Simulation summary

trigonal PtRuBaO6 in P312, (11-20)-oriented surface, d_slab = 10.5 Å | HSE06 hybrid DFT | highest spin magnetic moment among all atomic sites: 1.720 μB
CuAl2-type iron digermanide | AM05 | density of states within about 0.4 eV of the Fermi energy: 0.577 states/eV per atom | spin polarization P close to the Fermi level: -27.33 % | highest spin magnetic moment among all atomic sites: 1.311 μB; vs lab value: ordered moment 1.2 μB (tetragonal Al2Cu type, for Fe)
rhombohedral Ga4Ir2Sc in R-3m, neutral Ir antisite on the Ga site (IrGa) (10-fold site), 49-atom supercell | GGA-PBEsol | density of states within about 0.4 eV of the Fermi energy: 0.429 states/eV per atom
monoclinic InNa3P2 in P21/c, Ge atom occupying an In lattice site (GeIn) (site 1 of 2), site fraction 1/8 | rSCAN (remark: doubtful: it includes the strain energy of another functional's geometry) | substitution energy: 1.21 eV
monoclinic Ga7PAs6 in Cm, neutral Ga vacancy defect (VGa) (site 6 of 7), 42-atom supercell | GGA-PBEsol (remark: doubtful: the moment doesn't fit the electron count, so bands are partly filled on this k-mesh) | net μ_spin per cell: 0.637 μB | highest spin magnetic moment among all atomic sites: 0.068 μB
tetragonal WNb2Ge2 in P4/mbm | GGA-PBEsol | bulk elastic modulus: 210 GPa
tetragonal Hf3Ge2 in P4/mbm | SevenNet-l3i5 (machine-learned potential) | cell volume per atom: 19.1 Å³/atom
orthorhombic SrZnO2 (strontium zincate) in Pnma, (100)-oriented surface, d_slab = 14.5 Å | r²SCAN+SOC (remark: doubtful: the cells may differ in a second way, such as a distortion that only some of them made, so their differences needn't come from the stated change) | calculated smallest valence-to-conduction band gap at the same k-point: 1.479 eV; vs lab value: SrZnO2 (Pnma): band gap 3.95 eV (nanostructure, optical absorption edge)
trigonal Zn2Au2YMg in P-3m1, (11-20)-oriented surface, d_slab = 8.9 Å | r²SCAN+D3(BJ) | WF: 4.20 eV
triclinic Sn4Au2Cu in P-1 | SOGGA | density of states within about 0.4 eV of the Fermi energy: 0.370 states/eV per atom
monoclinic VNbO5 in C2, neutral O vacancy defect (Va_O) (site 1 of 6), 28-atom supercell, referenced to the pure elements | HSE06 hybrid DFT (remark: doubtful: it includes the strain energy of another functional's geometry) | ΔEf: 5.14 eV
tetragonal AgPd2Sr2 in P4/mbm, Pt atom occupying a Pd lattice site (PtPd), site fraction 1/12 | r²SCAN+rVV10 | density of states within about 0.4 eV of the Fermi energy: 0.421 states/eV per atom